Simulation summary

NiSi (space group Immm)
functional: DFT-r2SCAN
remark: without LO-TO splitting
highest optical phonon frequency at Γ: 505 cm-1
measured: NiSi (Pnma): highest zone-centre phonon 398 cm⁻¹ (film, Raman scattering at room temperature)

Sn$_{5}$Ge$_{4}$Pb$_{3}$ (space group Cm)
functional: DFT-PBEsol
remark: without LO-TO splitting
highest optical phonon frequency at Γ: 223 cm-1

SrOs$_{2}$O$_{6}$ (space group P-31m)
functional: HSE12
remark: without LO-TO splitting
highest optical phonon frequency at Γ: 703 cm-1

CsKNa$_{2}$Te$_{2}$ (space group P4mm), +1.2% equibiaxial strain in (110)
functional: DFT-r2SCAN
remark: without LO-TO splitting
highest optical phonon frequency at Γ: 176 cm-1